Simulation summary

crystal	space group	system	measured	method	V/N [Å³/atom]
1T-platinum diselenide	-	-	volume = 20.18 Å³/atom (diffraction)	LDA	19
ordered Mg$_{0.5}$Zn$_{0.5}$Al$_2$O$_4$	F$\bar{4}$3m	P = 20 GPa	-	GGA-PBE	9
Na$_3$CuI$_4$ (sodium copper iodide)	R$\bar{3}$m	P = 0.5 GPa	-	GGA-PBE	31
Mn3Fe9Co4	Pmmm	-1.5% uniaxial strain along [001]	-	SevenNet-l3i5 (machine-learned potential)	11